{"formula": "orthorhombic EuYAl2O6", "sg": "Pmc21", "xc": "r²SCAN", "incompressibility [GPa]": 205}
{"formula": "Cu3Au-type Pt3Pb", "xc": "r²SCAN", "incompressibility [GPa]": 192}
{"formula": "L12 La3In", "sg": "Pm-3m", "case": "no spin", "xc": "r²SCAN", "incompressibility [GPa]": 39}
{"formula": "hexagonal SrZn2", "sg": "P6/mmm", "xc": "r²SCAN", "incompressibility [GPa]": 39}
{"formula": "hexagonal ScIr3B2", "sg": "P6/mmm", "xc": "GGA-PBE", "incompressibility [GPa]": 255}
{"formula": "NbNi2", "sg": "I4/mmm", "xc": "r²SCAN", "incompressibility [GPa]": 218}
{"formula": "montroydite (HgO)", "sg": "Pnma", "lab value": "bulk modulus 44 GPa (powder, high-pressure X-ray diffraction)", "xc": "r²SCAN", "incompressibility [GPa]": 41}
{"formula": "ZrNiGe", "sg": "P63mc", "xc": "r²SCAN", "incompressibility [GPa]": 150}
{"formula": "tetragonal NaMgBi", "sg": "P4/nmm", "xc": "r2SCAN+rVV10", "incompressibility [GPa]": 27}
{"formula": "monoclinic AuF5", "sg": "C2/c", "xc": "r2SCAN+rVV10", "incompressibility [GPa]": 26}
{"formula": "tetragonal CoBeSi", "sg": "P4/nmm", "xc": "r²SCAN", "incompressibility [GPa]": 155}
{"formula": "Sc2FeSi2", "sg": "C2/m", "xc": "r²SCAN", "incompressibility [GPa]": 110}
{"formula": "monoclinic SiB5C", "sg": "C2/m", "xc": "GGA-PBE", "incompressibility [GPa]": 191}
{"formula": "rhombohedral CsPdF6", "sg": "R-3", "xc": "r2SCAN+rVV10", "incompressibility [GPa]": 23}
{"formula": "rhombohedral K2Zr(BO3)2", "sg": "R-3m", "xc": "r²SCAN", "incompressibility [GPa]": 78}
{"formula": "hexagonal CaNi2Al3", "sg": "P6/mmm", "xc": "r²SCAN", "incompressibility [GPa]": 103}
{"formula": "orthorhombic Hf3Co2Ni2Si4", "sg": "Imm2", "xc": "r²SCAN", "incompressibility [GPa]": 194}
{"formula": "hexagonal LiScSn", "sg": "P63/mmc", "xc": "r²SCAN", "incompressibility [GPa]": 60}
{"formula": "trigonal Cd3Si13P12Cl10", "sg": "P-3", "xc": "r2SCAN+rVV10", "incompressibility [GPa]": 31}
{"formula": "SrCeN2", "sg": "R-3m", "xc": "GGA-PBE", "incompressibility [GPa]": 115}
{"formula": "orthorhombic AlTiMoO6", "sg": "Cmmm", "xc": "r²SCAN", "incompressibility [GPa]": 253}
{"formula": "orthorhombic HgIBr", "sg": "Pna21", "xc": "r2SCAN+rVV10", "incompressibility [GPa]": 12}
{"formula": "trigonal Mg3Nb6O11", "sg": "P-3m1", "xc": "GGA-PBE", "incompressibility [GPa]": 182}
{"formula": "Mo2Ni3Si", "sg": "R-3m", "xc": "r²SCAN", "incompressibility [GPa]": 267}